Computed values

When LiMgN (Pnma, orthorhombic) is calculated with optB86b-vdW, the volume is 10 Å³ per atom.

We ran DFT-r2SCAN on RhIr6 (R-3, rhombohedral) and found that its volume is 14 Å³ per atom.

When K2CdO2 (Pbcn) is measured, the volume is 19.20 Å³/atom (diffraction). We ran r2SCAN+rVV10 on K2CdO2 (Pbcn, orthorhombic) and found that its volume is 19 Å³ per atom.

When MgTi4C3N2 (P3m1) is calculated with DFT-r2SCAN, the volume is 10 Å³ per atom.

We ran DFT-r2SCAN on Cu6Au3Ge (P21/m, monoclinic) and found that its volume is 14 Å³ per atom.

When La5In3O (I4/mcm, tetragonal) is calculated with DFT-r2SCAN, the volume is 31 Å³ per atom.

When Be5Ge2Si3N10 (Pna21, orthorhombic) is calculated with DFT-r2SCAN, the volume is 9 Å³ per atom.

We ran DFT-r2SCAN on Ti3Ge (I4/mmm, tetragonal) and found that its volume is 16 Å³ per atom.